1. tetragonal Au₂PtY (I4̄m2, No. 119), point defect Ptᵢ×, 36-atom cell, from the pure elements: DFT (PBEsol) energy of formation 2.43 eV
2. hexagonal ordered Mg₀.₇₅Cd₀.₂₅B₂ (P6/mmm, No. 191): DFT (PBEsol) formation energy from the elements 0.03 eV atom⁻¹
3. orthorhombic Ag₂GeTe₃ (Cmc2₁, No. 36), (110) surface, 19.8 Å film: HSE06 hybrid DFT electron affinity (EA) 4.42 eV
4. orthorhombic IrTa (Pmma, No. 51): r2SCAN meta-GGA lattice parameter a 13.78 Å, lattice parameter b 2.862 Å, lattice constant c 4.824 Å [lab value: a = 13.661, b = 2.83, c = 4.803 Å (diffraction, on the paper's own axes)]
5. Cs2WO2F4 (C2/m), (010) surface, 12.3 Å film: MS0 IP 5.87 eV
6. W2ReMoSn2 (Cmcm): SevenNet-l3i5 (machine-learned potential) atomic volume 19.4 A^3/atom
7. ZrTiCu (I4mm), (110) surface, 8.6 Å film: DFT-LDA computed E_gap 0.00 eV
8. tetragonal AuNPtSr₂ (P4/mmm, No. 123), point defect Auᵢ×, 30-atom cell, from the pure elements: DFT (PBEsol) energy of formation 1.27 eV